First-principles data

| Compound | Space group | Case | Theory | Remark | Result | expt. |
|---|---|---|---|---|---|---|
| BCoTa | Pnma, no. 62 | - | r2SCAN | - | elastic shear modulus 176 GPa; Young modulus 439 GPa | - |
| TmMnFe5Sn6 | Cmm2 | - | r2SCAN | 4f moments left out | magnetic moment 0.0 μB/atom | - |
| HoPt | Cmcm, no. 63 | - | r2SCAN | - | density 13.90 g cm⁻³; signed distance to the hull of all other phases (positive above) 10 meV atom⁻¹; density of states at the Fermi level 0.61 per eV per atom | - |
| AgSO4 | C2/c | - | r2SCAN | - | site magnetic moment (max.) 0.47 μB; saturation magnetisation μ_0M_s 0.00 T; min(E_non-FM) − E_FM -10 meV per magnetic atom | - |
| Y2GeO5 | C2/c | - | an optimally tuned hybrid (PBE-based) | - | optimally tuned short-range exact-exchange fraction 27.9 %; spread of the Wannier function used for tuning 1.24 Å² | - |
| AsIn2O8V | Pmma, no. 51 | - | HSE06 | - | theoretical minimum direct band gap 4.10 eV | - |
| Ca4FeNi3O8 | R-3m, no. 166 | - | r2SCAN+U | - | density 4.78 g cm⁻³ | - |
| AgBBeCdS4 | I-4, no. 82 | Pd substituting for Ag (Pd_{Ag}) | the study of a defect (r2SCAN+rVV10, along one configuration coordinate) | - | acceptor emission bandwidth at RT 0.37 eV; defect electron-phonon coupling strength (Huang-Rhys S) 14.7 | - |
| Hg8MoP15 | Cm, no. 8 | - | r2SCAN+rVV10 | - | density 7.00 g cm⁻³; signed distance to the hull of all other phases (positive above) 181 meV atom⁻¹; cohesive energy 2.62 eV atom⁻¹; density of states at the Fermi level 0.15 per eV per atom | - |
| Ag2BiClF3I | P-1, no. 2 | - | HSE06 | - | theoretical minimum direct band gap 2.97 eV; theoretical band gap in the presence of spin-orbit coupling 2.84 eV; density 5.13 g cm⁻³; signed distance to the hull of all other phases (positive above) 35 meV atom⁻¹ | - |
| CsPd6Te2 | P4/mmm, no. 123 | - | r2SCAN+rVV10 | - | density 8.60 g cm⁻³; cohesive energy 3.95 eV atom⁻¹; density of states at the Fermi level 0.773 per eV per atom | - |
| CdGeO8S2 | C2/m, no. 12 | (001)-oriented surface | r2SCAN | - | valence band maximum below the vacuum level 7.0 eV | - |
| SbSeTa4 | Cmmm, no. 65 | - | r2SCAN | - | enthalpy of formation -0.3 eV atom⁻¹ | - |
| C4PaTh3 | R-3m, no. 166 | - | r2SCAN+rVV10 | - | theoretical bandgap 0.0 eV | - |
| titanyl nitrate (TiO(NO3)2) | P3_1, no. 144 | (10-10)-oriented surface | r2SCAN+U+rVV10 | - | specific surface energy 0.2 J/m^2 | - |
| yttrium oxyborate (Y3BO6) | Pnma, no. 62 | (011)-oriented surface | r2SCAN | - | specific surface energy 1.3 J/m^2 | - |
| LiRu7 | P-3m1, no. 164 | - | r2SCAN | - | weighted surface energy γ̄ (Wulff shape) 1.37 J/m^2; relative area of the most exposed facet family in the Wulff construction 66 %; equilibrium morphology flatness 3.69; crystal elongation from the Wulff construction 1; sphericity (Wulff construction) 0.68; E_form (5 nm NP) 0.248 eV atom⁻¹ | - |
| niobium(III) oxide (Nb2O3) | R-3, no. 148 | - | r2SCAN | - | density 5.69 g cm⁻³; signed distance to the hull of all other phases (positive above) -24 meV atom⁻¹; cohesive energy 6.86 eV atom⁻¹ | - |
| Mo2O11PbSe2 | P-1, no. 2 | - | r2SCAN+rVV10 | - | average volume per atom 15 A^3/atom | volume 14.79 Å³/atom (200 K, diffraction) |
| Ag5V2O8 | P1 | - | r2SCAN | - | magnetic moment 0.0 μB/atom | - |
| Ni3O10Sr4 | I4/mmm, no. 139 | - | r2SCAN | - | magnetic moment 0.0 μB/atom | - |
| Pb3In2Te3I2 | Cmcm | - | r2SCAN | - | theoretical minimum direct band gap 0.71 eV | - |
| La3Sb2Se3 | I4/mmm | - | r2SCAN | - | enthalpy of formation -1.9 eV atom⁻¹ | - |
| Au3PdY2 | P4mm, no. 99 | (110)-oriented surface | LDA | - | work function 3.9 eV | - |